{"formula": "Cd₂Re₂O₇", "sg": "#227", "measured": "volume 12.13 Å³/atom (diffraction)", "xc": "DFT (PBEsol)", "volume per atom [Å^3/atom]": 12}
{"formula": "Fe₂CrMoO₈", "sg": "#12", "xc": "PBE+U", "net magnetic moment μ [μ_B/atom]": 0.7}
{"formula": "CdSnW₂O₈", "sg": "#3", "case": "lattice parameters set to CdZnW₂O₈ values", "xc": "DFT (PBE)", "theoretical E_g [eV]": 0.5}
{"formula": "CaY₂CrO₆", "sg": "#148", "case": "at 8 GPa", "xc": "DFT-LDA", "net magnetic moment μ [μ_B/atom]": 0.2}
{"formula": "CaSnS₂", "sg": "#166", "xc": "SevenNet-0 (machine-learned potential)", "G_VRH [GPa]": 24.72, "Young's modulus (Voigt–Reuss–Hill average) [GPa]": 63.98, "single-crystal elastic constant C11 [GPa]": 84.94, "single-crystal elastic constant C12 [GPa]": 33.49, "single-crystal elastic constant C13 [GPa]": 38.60, "single-crystal elastic constant C33 [GPa]": 74.89}
{"formula": "NdAuCd", "sg": "#194", "xc": "MACE-MPA-0 (machine-learned potential)", "heat of formation [eV per atom]": -0.6}
{"formula": "Ni₆Sn₄C", "sg": "#194", "xc": "DFT (PBE)", "heat of formation [eV per atom]": -0.1}
{"formula": "Sr6Ru2ZnO12", "sg": "C2/m", "case": "+1.5% biaxial strain in the (001) plane", "xc": "DFT (PBE)", "longest center-to-vertex distance in the Zn coordination polyhedron [Å]": 2.128, "ε_⊥ (normal to the (001) plane) [%]": -1.190}
{"formula": "ThPd2Si2", "sg": "I4/mmm", "case": "+2.4% biaxial strain in the (001) plane", "xc": "AM05", "volume per atom [Å^3/atom]": 18}
{"formula": "SrMn₂As₂", "sg": "#164", "xc": "DFT (PBEsol)", "remark": "not the ground state", "volume per atom [Å^3/atom]": 20}
{"formula": "P2Se3", "case": "sheet", "xc": "DFT (PBE)", "electron affinity χ [eV]": 3.6}
{"formula": "Ge₄SSe₂Te", "sg": "#6", "case": "-2.25% [010] uniaxial strain", "xc": "GLLB-SC", "electron band mass [m0]": 0.28}
{"formula": "Fe2CoPtNi4", "sg": "Pmmm", "xc": "optB88-vdW", "theoretical E_g [eV]": 0.0}
{"formula": "Ge3C", "sg": "P21/m", "xc": "PET-OMAD-S (machine-learned potential)", "min. optical phonon freq. at Γ (imag. as negative) [cm^-1]": -585.9}
{"formula": "corundum-type diindium trioxide", "sg": "#167", "case": "(112̄0)-plane biaxial strain: +2%", "measured": "unstrained In2O3 (R-3c): volume 12.61 Å³/atom (diffraction)", "xc": "PET-OMat-S+D3(BJ) (machine-learned potential)", "volume per atom [Å^3/atom]": 13}
{"formula": "Ag₂Ga₂SSe₃", "sg": "#156", "case": "lattice parameters set to In₂Ga₂SSe₃ values", "xc": "HSEsol", "theoretical E_g [eV]": 0.0}
{"formula": "CsCl-type rubidium bromide", "sg": "#221", "measured": "RbBr (cubic, Fm-3m): formation enthalpy -394.6 kJ/mol (298 K)", "xc": "DFT-LDA", "heat of formation [eV per atom]": -2.0}
{"formula": "ZnSc2SiO6", "sg": "I4/m", "xc": "MACE-MPA-0 (machine-learned potential)", "min. optical phonon freq. at Γ (imag. as negative) [cm^-1]": -306.0}
{"formula": "BC₂P", "sg": "#17", "xc": "SevenNet-0 (machine-learned potential)", "remark": "doubtful: it relaxed to a cell whose proportions differ from the given one's by over 8%", "volume per atom [Å^3/atom]": 8}
{"formula": "YPt₂AlP", "sg": "#129", "xc": "DFT-LDA", "theoretical E_g [eV]": 0.0}
{"formula": "Tl₂CrO₂F", "sg": "#164", "xc": "PBE+U", "volume per atom [Å^3/atom]": 16}
{"formula": "LaLuO3", "sg": "C2/m", "case": "+2% uniaxial strain along [100]", "xc": "DFT (r2SCAN)", "lattice constant a [Å]": 13.69, "length of lattice vector b [Å]": 3.775, "unit-cell parameter c [Å]": 6.507, "theoretical density [g cm⁻³]": 8.110, "average nearest-neighbour interatomic distance [Å]": 2.268, "shortest center-to-vertex distance in the La coordination polyhedron [Å]": 2.345}
{"formula": "MgCd₃Se₂Te₂", "sg": "#156", "xc": "AM05", "remark": "without LO-TO splitting", "highest-frequency Γ mode without LO–TO splitting [cm^-1]": 249}
{"formula": "plumbous oxide", "case": "ultrathin sheet, lattice parameters set to SnO values", "xc": "DFT (PBE)", "electron affinity χ [eV]": 1.8}
{"formula": "bcc columbium", "case": "(001)-plane biaxial strain: +1.5%", "xc": "WC", "density of electronic states g(E) within roughly 0.2 eV on either side of the Fermi level [states/eV per atom]": 1.496, "average electron speed at the Fermi level [10⁵ m/s]": 5.574}
{"formula": "LaRu₃Si₂", "sg": "#191", "case": "-3% [0001] uniaxial strain", "xc": "DFT (PBE)", "average strain perpendicular to the loading direction [%]": 1.541}
{"formula": "HfTi₂NiSi₄", "sg": "#6", "case": "-1.5% [001] uniaxial strain", "xc": "PET-OMat-S (machine-learned potential)", "volume per atom [Å^3/atom]": 15}
{"formula": "SiGe", "sg": "#164", "xc": "DFT (PBEsol)", "volume per atom [Å^3/atom]": 21}
{"formula": "TlHF₂", "sg": "#123", "xc": "PET-MAD-S 1.6 (machine-learned potential)", "single-crystal elastic constant C44 [GPa]": 7.33}
{"formula": "sodium monoxide", "sg": "#225", "case": "shear strain of +1.5% between the [001] and [110] directions", "xc": "optB88-vdW", "remark": "doubtful", "harmonic mean of the directional hole effective masses [m0]": 1.356}
{"formula": "lead monoselenide", "sg": "#63", "measured": "PbSe (clausthalite, Fm-3m): formation enthalpy -24.6 kcal/mol, or -0.533 eV/atom", "xc": "r²SCAN+rVV10", "heat of formation [eV per atom]": -0.6}
{"formula": "CuInC₂O₆", "sg": "#148", "case": "(0001)-plane biaxial strain: +0.75%", "xc": "SevenNet-l3i5 (machine-learned potential)", "volume per atom [Å^3/atom]": 11}